First-principles data

compound & space group & system & functional & result & measured \\
\hline
Cu₂LiGe & Fm3̄m & - & DFT (r2SCAN) & formation energy -0.17 eV/atom & - \\
Ca₂Si₃O₈ & C2/m & - & r2SCAN+rVV10 & density 3.63 g/cm³; energy above competing phases 135 meV/atom; cohesive energy 6.33 eV/atom & - \\
AlIrY & Pnma & - & DFT (r2SCAN) & density 8.94 g/cm³; energy above competing phases -21 meV/atom; cohesive energy 5.96 eV/atom; states at Fermi level 0.55 per eV per atom & - \\
RhNb₅Ta₆ & Immm & (011) face & DFT (r2SCAN) & surface energy 2.75 J/m2 & - \\
BaAg2Sn2 & C2/m & no spin & r2SCAN+rVV10 & formation energy -0.45 eV/atom & - \\
Ir₃Ba₂O₈ & R3̄m & gap: HSE06, wavelength: 248, period: 100, width: 30, height: 150 & r2SCAN, with independent particles & film's refractive index n at 248 nm 2.45; film's extinction coefficient k at 248 nm 0.80 & - \\
SbSiTe₃ & R3̄ & - & DD-RSH-CAM with spin-orbit coupling & calculated band gap 0.68 eV & band gap = 0.6 eV (powder, optical absorption edge) \\
L12 Al₃Y & - & - & DFT (r2SCAN) & root-mean-square Fermi velocity 10.05 10⁵ m/s; plasma frequency along a 6.06 eV; plasma frequency along b 6.06 eV; plasma frequency along c 6.06 eV & - \\
Lu₃Sb₅O₁₂ & I4̄3m & - & DFT (r2SCAN) & density-of-states mass of the electrons 10.09 mₑ; density-of-states mass of the holes 7.19 mₑ; electrons' least distance to the next band, among the states near their edge 0.00 eV; electron mass in the lightest direction 2.91 mₑ; electron mass in the heaviest direction 2.91 mₑ; distance from the electrons' edge to the other spin's 0.00 eV & - \\
GaScO₃ & P3̄c1 & - & PBE0 & calculated least direct gap 5.54 eV; density 4.97 g/cm³; energy above competing phases 4 meV/atom & - \\
Sn₂Ba₃ & I4/mmm & - & r2SCAN+rVV10 & magnetic moment 0.17 μB/atom & - \\
MgPt5As & P4/mmm & - & DFT (r2SCAN) & depth of absorption at 30.4 nm by TDDFT 12.1 nm; depth of absorption at 58.4 nm by TDDFT 6.2 nm; reflectance at 30.4 nm by TDDFT 1.64 %; reflectance at 58.4 nm by TDDFT 16.9 % & - \\
CdMg₂Te₃ & Cc & temperature: 300, mass of: Cd, mass: 24.3 & Boltzmann equation in the hybrid HSE06, with Cd's mass set to 24.3 & mean lattice thermal conductivity at 300 K by the Boltzmann equation in HSE06, with one element's mass changed 12.16 W/(m K); lattice thermal conductivity in its best direction at 300 K by the Boltzmann equation in HSE06, with one element's mass changed 12.75 W/(m K); lattice thermal conductivity in its worst direction at 300 K by the Boltzmann equation in HSE06, with one element's mass changed 11.85 W/(m K); ratio of the best direction's lattice thermal conductivity to the worst's at 300 K by the Boltzmann equation in HSE06, with one element's mass changed 1.08; mean lattice thermal conductivity with one isotope of each element at 300 K by the Boltzmann equation in HSE06, with one element's mass changed 12.50 W/(m K); mean width of the phonons, as a share of their frequency, at 300 K by the Boltzmann equation in HSE06, with one element's mass changed 1.18 % & - \\
V₃Cu₄BaLiO₁₃ & P2₁/m & - & r2SCAN+U & shear modulus 37 GPa; Young's modulus 99 GPa & - \\
Ga₅Gd₃O₁₂ & Ia3̄d & - & DFT (r2SCAN) & density 7.10 g/cm³; energy above competing phases -44 meV/atom; cohesive energy 5.79 eV/atom & density = 7.1 g/cm³ \\
ZnAg₂SiO₄ & Pc & - & G0W0@r2SCAN (with r2SCAN's spin-orbit coupling added) & calculated least direct gap by G0W0 with spin-orbit coupling 2.70 eV; calculated excess of the least direct gap over the band gap by G0W0 with spin-orbit coupling 0.13 eV & - \\